Calculated properties

HSE gives Sc2RuP (Amm2, no. 38) a mean atomic volume of 17 Å^3/atom.
r²SCAN predicts that ordered Si1.5Ge1.5N4 (Cc, no. 9) has an ε∞ (isotropic average) of 4.383 and an isotropically averaged refractive index n(λ → ∞) of 2.094.
r²SCAN predicts that ordered Cs0.5Na0.5ZnP (P-3m1, no. 164) has a heat of formation of -0.5 eV atom⁻¹.
r²SCAN+D3(BJ) gives AlClIBr (P1, no. 1) an average distance from I to its 2 nearest neighbors of 2.708 Å.
HSE gives MnPd2PtO6 (Cmmm, no. 65) (remark: doubtful) a calculated band gap of 0.3 eV.
GGA-PBEsol predicts that PdNiGe2Si2 (R-3m, no. 166) has a C33 of 175.0 GPa, a C44 of 26.02 GPa, a Poisson's ratio (Voigt–Reuss–Hill average) of 0.414, a longitudinal wave velocity of the polycrystalline aggregate of 5.038 km s⁻¹, a transverse elastic wave velocity in the polycrystal of 1.931 km s⁻¹ and a θD from elastic constants of 261.4 K.
r²SCAN gives Mg2Hg5S7 (R3m, no. 160) a frequency of the lowest Γ-point optical mode (negative values denote imaginary frequencies) of 15.98 1/cm.
HSE gives RuPdGa2 (Fm-3m) a calculated band gap of 0.0 eV.
SOGGA11 predicts that NaLaHfO4 (P4/nmm, no. 129) (lattice fixed to that of NaLaTiO4) has a calculated smallest direct gap of 3.393 eV.
LDA gives Al3N2P (P3m1, no. 156) a near-Fermi-level density of states (DOS, window half-width ≈ 0.2 eV) of 0.133 states/eV per atom.
In experiments on unstrained GeTe (Fm-3m), the volume is 26.81 Å³/atom (diffraction). WC gives alpha-GeTe (R3m) (+1% uniaxial strain along [11-20]) a mean atomic volume of 26 Å^3/atom.
HSEsol+SOC predicts that Ge2ZnS2Te (P3m1) has a mean atomic volume of 23 Å^3/atom.
PET-OMat-S (machine-learned potential) gives MnCoNiCd (F-43m) a Voigt–Reuss–Hill shear modulus of 49.95 GPa, an E_Hill of 133.6 GPa, a C11 of 169.3 GPa, a C12 of 120.5 GPa, a C44 of 80.38 GPa and a Poisson's ratio (Voigt–Reuss–Hill average) of 0.337.
r²SCAN gives Y2LiSn (P4/mmm, no. 123) a crystallographic density Dx of 4.897 g/cm^3, a mean NN distance of 3.250 Å, a lattice parameter a of 4.923 Å, a length of lattice vector c of 4.245 Å and a mean Li-site bond distance (CN = 14) of 3.458 Å.
r²SCANh+SOC gives Ra2LuBiO6 (Fm-3m) a calculated smallest direct gap of 3.012 eV.
r²SCAN predicts that Mg6ZrS8 (Fm-3m, no. 225) (remark: doubtful) has a me* of 0.90 m0.